Simulation summary

U3AsP3 (space group R3c, #161) by DFT-r2SCAN → volume 21 Å³ per atom
AgGaSiTe4 (space group I-4) by DFT-r2SCAN → volume 32 Å³ per atom
Co3Cs2S4 (space group Ibam, #72) by r2SCAN+rVV10 → volume 24 Å³ per atom [observed: volume = 24.73 Å³/atom (diffraction)]
HfNaI5 (space group P-1, #2) by DFT-r2SCAN → volume 42 Å³ per atom